Calculated properties

When YOs2 (P63/mmc) is measured, a = 5.307, c = 8.786 Å (MgZn2 type (C14)). At the DFT-HSE06 level, C14 YOs2 (space group P63/mmc) shows a lattice parameter along the a axis of 5.227 angstrom and a length of lattice vector c of 8.971 angstrom.
As measured, PdS (P42/m) has a volume of 17.07 Å³/atom (diffraction). According to optB86b-vdW, vysotskite (PdS) (space group P42/m) has a volume per atom of 17.4 A^3/atom.